Computed values

Crystal & Symmetry & Theory & Result & experimental value \\
\hline
Cs$_{2}$HfWB$_{2}$O$_{9}$ & P2$_{1}$2$_{1}$2$_{1}$, orthorhombic & r2SCAN & high-frequency relative permittivity 2.75; lowest Γ-point optical vibrational wavenumber 26 1/cm; highest Γ-point phonon frequency including LO–TO splitting 1460 1/cm & - \\
TaO(AsO$_{4}$) & C2, monoclinic & r2SCAN & high-frequency relative permittivity 4.14; lowest Γ-point optical vibrational wavenumber 130 1/cm; highest Γ-point phonon frequency including LO–TO splitting 1003 1/cm; mean wavenumber of the polar vibrational modes 202 1/cm & - \\
Zn3Si2As6H4 & I-42d & r2SCANh & high-frequency relative permittivity 7.92; lowest Γ-point optical vibrational wavenumber 41 1/cm; highest Γ-point phonon frequency including LO–TO splitting 2265 1/cm & - \\
TiSnO$_{4}$ & Cmm2, orthorhombic & r2SCAN & high-frequency relative permittivity 5.06; lowest Γ-point optical vibrational wavenumber 133 1/cm; highest Γ-point phonon frequency including LO–TO splitting 804 1/cm; lowest polar phonon frequency 139 1/cm; static birefringence 2.45 & - \\
TiO2-II & Pbcn & r2SCANh & high-frequency relative permittivity 6.18; lowest Γ-point optical vibrational wavenumber 150 1/cm; highest Γ-point phonon frequency including LO–TO splitting 874 1/cm & TiO2 (P42/mnm): electronic permittivity 6.34 (average over crystal directions) \\
Mg$_{2}$Ga$_{2}$(CN$_{2}$)$_{5}$ & P$\bar{1}$, triclinic & r2SCANh & high-frequency relative permittivity 3.44; lowest Γ-point optical vibrational wavenumber 55 1/cm; highest Γ-point phonon frequency including LO–TO splitting 2343 1/cm & - \\
Li$_{2}$ZrS$_{3}$ & C2/m, monoclinic & r2SCAN & high-frequency relative permittivity 6.48; lowest Γ-point optical vibrational wavenumber 78 1/cm; highest Γ-point phonon frequency including LO–TO splitting 393 1/cm; lowest polar phonon frequency 134 1/cm; static birefringence 1.12 & - \\
PbLa2Ti4O12 & I4/mmm & HSE06 & high-frequency relative permittivity 5.60; lowest Γ-point optical vibrational wavenumber -114 1/cm; highest Γ-point phonon frequency including LO–TO splitting 827 1/cm & - \\
tausonite (strontium titanate) & - & r2SCANh & high-frequency relative permittivity 5.23; lowest Γ-point optical vibrational wavenumber -85 1/cm; highest Γ-point phonon frequency including LO–TO splitting 788 1/cm & electronic permittivity 5.1 (cubic perovskite, single crystal, ellipsometry) \\
Lu4Be3O9 & P21/c & r2SCAN0 & high-frequency relative permittivity 3.19; lowest Γ-point optical vibrational wavenumber 26 1/cm; highest Γ-point phonon frequency including LO–TO splitting 1182 1/cm & - \\
Al$_{19}$CrO$_{30}$ & P1, triclinic & HSE06, on the structure from r2SCAN+U & high-frequency relative permittivity 3.14 & - \\
V$_{3}$MoO$_{6}$ & R3, rhombohedral & HSE06, on the structure from r2SCAN+U & high-frequency relative permittivity 6.54 & - \\
Cs$_{2}$KBa$_{2}$W$_{2}$O$_{8}$(AsO$_{4}$) & P$\bar{1}$, triclinic & r2SCAN0 & high-frequency relative permittivity 2.52; lowest Γ-point optical vibrational wavenumber 26 1/cm; highest Γ-point phonon frequency including LO–TO splitting 987 1/cm & - \\
aluminum metaborate & Pnma, orthorhombic & r2SCAN & high-frequency relative permittivity 2.46; lowest Γ-point optical vibrational wavenumber 65 1/cm; highest Γ-point phonon frequency including LO–TO splitting 1612 1/cm & - \\
chromium tantalate & Cmmm, orthorhombic & HSE06, on the structure from r2SCAN+U & high-frequency relative permittivity 5.06 & - \\
Ra$_{6}$Hf$_{5}$TiO$_{18}$ & C2/m, monoclinic & r2SCAN & high-frequency relative permittivity 4.64; min. optical phonon freq. 43 1/cm; highest Γ-point phonon frequency including LO–TO splitting 760 1/cm & - \\
CsYHf$_{2}$O$_{6}$ & P$\bar{4}$, tetragonal & r2SCAN0 & high-frequency relative permittivity 2.98; lowest Γ-point optical vibrational wavenumber 42 1/cm; highest Γ-point phonon frequency including LO–TO splitting 748 1/cm & - \\
CuZnTiO$_{4}$ & Imma, orthorhombic & HSE06, on the structure from r2SCAN+U & high-frequency relative permittivity 4.70 & - \\
TiWO$_{5}$ & P$\bar{1}$, triclinic & HSE06 & high-frequency relative permittivity 5.34; lowest Γ-point optical vibrational wavenumber 87 1/cm; highest Γ-point phonon frequency including LO–TO splitting 1028 1/cm & - \\
AlBN$_{2}$ & I$\bar{4}$2d, tetragonal & r2SCAN & high-frequency relative permittivity 4.51; lowest Γ-point optical vibrational wavenumber 420 1/cm; highest Γ-point phonon frequency including LO–TO splitting 1094 1/cm; mean wavenumber of the polar vibrational modes 662 1/cm & - \\
Rb$_{4}$LiSn$_{8}$TeI$_{3}$Cl$_{16}$ & P1, triclinic & HSEsol & high-frequency relative permittivity 3.98 & - \\
Ba2SiO3(CN2) & P-62m & PBE0 & high-frequency relative permittivity 2.75; lowest Γ-point optical vibrational wavenumber 48 1/cm; highest Γ-point phonon frequency including LO–TO splitting 2193 1/cm & - \\
K7BaHfNb7O24 & R3m & r2SCAN & high-frequency relative permittivity 4.77; lowest Γ-point optical vibrational wavenumber 95 1/cm; highest Γ-point phonon frequency including LO–TO splitting 890 1/cm; mean wavenumber of the polar vibrational modes 219 1/cm & - \\
BSO$_{4}$F & P3, trigonal & r2SCAN & high-frequency relative permittivity 2.21; lowest Γ-point optical vibrational wavenumber -73 1/cm; highest Γ-point phonon frequency including LO–TO splitting 1456 1/cm & - \\
AgHg$_{4}$Br$_{5}$ & Imm2, orthorhombic & r2SCANh & high-frequency relative permittivity 5.69; lowest Γ-point optical vibrational wavenumber 17 1/cm; highest Γ-point phonon frequency including LO–TO splitting 205 1/cm & - \\
Sr4GeSiB4O14 & P1 & r2SCAN & high-frequency relative permittivity 2.92; lowest Γ-point optical vibrational wavenumber 92 1/cm; highest Γ-point phonon frequency including LO–TO splitting 1474 1/cm & - \\
SrLa$_{4}$Ti$_{4}$O$_{15}$ & P$\bar{3}$c1, trigonal & r2SCAN & high-frequency relative permittivity 5.52; lowest Γ-point optical vibrational wavenumber 46 1/cm; highest Γ-point phonon frequency including LO–TO splitting 784 1/cm; mean wavenumber of the polar vibrational modes 122 1/cm & - \\
MgTeS$_{3}$ & R3c, rhombohedral & r2SCAN & high-frequency relative permittivity 9.90 & - \\
Ga$_{4}$Al$_{2}$P$_{4}$S$_{3}$ & Cmc2$_{1}$, orthorhombic & r2SCANh & high-frequency relative permittivity 6.58; lowest Γ-point optical vibrational wavenumber 70 1/cm; highest Γ-point phonon frequency including LO–TO splitting 555 1/cm & - \\
lead titanate & P6$_{3}$mc, hexagonal & r2SCANh & high-frequency relative permittivity 6.02; lowest Γ-point optical vibrational wavenumber -31 1/cm; highest Γ-point phonon frequency including LO–TO splitting 836 1/cm & PbTiO3 (P4mm): electronic permittivity 7 (300 K) \\
GaTh3N5 & P4/ncc & r2SCANh & high-frequency relative permittivity 7.58; lowest Γ-point optical vibrational wavenumber 32 1/cm; highest Γ-point phonon frequency including LO–TO splitting 746 1/cm & - \\
SrGa2TiN4 & P3121 & r2SCAN & high-frequency relative permittivity 6.25; lowest Γ-point optical vibrational wavenumber 87 1/cm; highest Γ-point phonon frequency including LO–TO splitting 794 1/cm; mean wavenumber of the polar vibrational modes 343 1/cm & - \\